Simulation summary

With the study of a defect (r2SCAN+rVV10, against HSE06's band edges), we obtain for the H_i defect in CuAu-ordered Ga2SbAs (space group P-4m2) a formation energy of the defect with the Fermi level at mid-gap, under growth conditions that favour it of 1.86 eV.

With PET-MAD, we obtain for NbTaC2 (space group I41/amd) (temperature: 1600) a spread in axial thermal expansivity (largest minus smallest) from 300 to 1600 K, by molecular dynamics with a foundation-model potential of 0.3 ppm/K.

With r2SCAN, we obtain for the (001) surface plane of In3Ca9O2 (space group C2/m) an E_ad (intact N2, r2SCAN) of -0.75 eV.

With HSE06, we obtain for M'-lutetium orthotantalate (space group P2/c) a calculated direct band gap of 6.11 eV.

With r2SCAN, we obtain for the (111) surface plane of Ga2Pd2Ca (space group Fddd) a surface formation energy of 0.9 J m⁻².

With r2SCAN+U, we obtain for La7Ni8ScO32 (space group P1) a volume of 13 Å3/atom.

In experiments on AlCl3 (C2/m), the volume is 22.09 Å³/atom (diffraction). With r2SCAN, we obtain for aluminium trichloride (AlCl3) (space group C2/m) (no spin) a volume of 23 Å3/atom.

With r2SCAN, we obtain for the (100) surface of Pr2NiSn6 (space group Cmmm) (no spin) a work function φ of 4.0 eV.